First-principles data

Within r2SCAN+rVV10, cesium lanthanum zinc telluride (CsLaZnTe₃) (Cmcm, No. 63) is found to have a V/N of 38.2 Å³ per atom. As measured, it has a volume of 37.97 Å³/atom (153 K, diffraction).
Within DFT (r2SCAN), CoGeAs (Pmn2₁, No. 31) is found to have a V/N of 15.0 Å³ per atom.
Zr₂BBr₂ (R-3m, No. 166) was studied in r2SCAN+D4, where its V/N equals 21.3 Å³ per atom.
Within DFT (r2SCAN), sodium hexafluoroniobate (NaNbF₆) (R-3, No. 148) is found to have a V/N of 17.6 Å³ per atom.
Within DFT (r2SCAN), MnP-type cobalt arsenide is found to have a V/N of 13.2 Å³ per atom. In the lab, CoAs (Pnma) shows a volume of 13.52 Å³/atom (diffraction).
Within DFT (r2SCAN), Li₄TeO₅ (P-1, No. 2) is found to have a V/N of 9.1 Å³ per atom. Measurements on it find a volume of 9.12 Å³/atom (diffraction).
Within DFT (r2SCAN), magnesium zinc oxide (Mg₂ZnO₃) (I4/mmm, No. 139) is found to have a V/N of 9.4 Å³ per atom.
Re₂PI₃ (P2₁, No. 4) was studied in r2SCAN+rVV10, where its V/N equals 32.7 Å³ per atom.
strontium lutetium oxide (SrLu₂O₄) (Fd-3m, No. 227) was studied in DFT (r2SCAN), where its V/N equals 15.8 Å³ per atom.
Within optB86b-vdW, NbTeSe (P3m1, No. 156) is found to have a V/N of 24.0 Å³ per atom.
Within DFT (PBE), intermetallic BaCu (P6₃/mmc, No. 194) is found to have a V/N of 36.0 Å³ per atom.
lanthanum thorium silicide (La₂ThSi₄) (P6/mmm, No. 191) was studied in r2SCAN+rVV10, where its V/N equals 24.6 Å³ per atom.
Within DFT (r2SCAN), intermetallic Ba₃Pd₂Ag₂ (Immm, No. 71) is found to have a V/N of 30.4 Å³ per atom.
calcium copper silicide (Ca₃Cu₂Si₂) (Immm, No. 71) was studied in DFT (r2SCAN), where its V/N equals 22.4 Å³ per atom.
Cd₂PCl₂ (P2₁/c, No. 14) was studied in DFT (r2SCAN), where its V/N equals 24.3 Å³ per atom. In the lab, Cd2PCl2 (P21/c) shows a volume of 23.90 Å³/atom (diffraction).
ThO(TeO₃) (P2₁/c, No. 14) was studied in r2SCAN+D4, where its V/N equals 15.3 Å³ per atom.
Within DFT (r2SCAN), lithium antimonate (LiSbO₃) (Pnna, No. 52) is found to have a V/N of 10.9 Å³ per atom. Experimentally, LiSbO3 (Pnna) has a volume of 10.78 Å³/atom (diffraction).
Within DFT (LDA), Zn₂B₃O₆ (I-43m, No. 217) is found to have a V/N of 8.6 Å³ per atom.
Within DFT (r2SCAN), hafnium indium boride (Hf₂InB₂) (P-6m2, No. 187) is found to have a V/N of 14.7 Å³ per atom.
intermetallic ThMg (Pm-3m, No. 221) was studied in DFT (r2SCAN), where its V/N equals 28.5 Å³ per atom.
YSbTe (I4/mmm) was studied in r2SCAN+rVV10, where its V/N equals 28.1 Å³ per atom.
Within DFT (r2SCAN), Hf₂PON (P3m1, No. 156) is found to have a V/N of 14.1 Å³ per atom.
bismuth molybdenum oxide (Bi₂MoO₆) (Fmm2, No. 42) was studied in r2SCAN+U, where its V/N equals 14.1 Å³ per atom. Experimentally, Bi2MoO6 (Pca21) has a volume of 13.62 Å³/atom (diffraction).
Rh4Ir5Au (P4mm) was studied in DFT (PBEsol), where its V/N equals 14.1 Å³ per atom.
Within DFT (r2SCAN), Hf2SnN MAX phase (P63/mmc) is found to have a V/N of 16.6 Å³ per atom.
intermetallic Os₂AgGaAl₂ (P4mm, No. 99) was studied in DFT (r2SCAN), where its V/N equals 14.4 Å³ per atom.
Within DFT (r2SCAN), U₂SiAs (C2/m, No. 12) is found to have a V/N of 23.8 Å³ per atom.
Within BEEF-vdW, cobalt aluminum silicide (Co₂AlSi₂) (P-3m1, No. 164) is found to have a V/N of 12.4 Å³ per atom.
Within r2SCAN+rVV10, Th₂N₂Se (P-3m1, No. 164) is found to have a V/N of 20.1 Å³ per atom.
Within DFT (r2SCAN), ReTeS (F-43m, No. 216) is found to have a V/N of 21.7 Å³ per atom. Experiment gives ReTeS (F-43m) a volume of 21.11 Å³/atom (296 K, diffraction).
Si₂Se₃F₂ (Pmn2₁, No. 31) was studied in r2SCAN+rVV10, where its V/N equals 25.0 Å³ per atom.
Within DFT (r2SCAN), ZnGa7Te8 (R3m) is found to have a V/N of 30.8 Å³ per atom.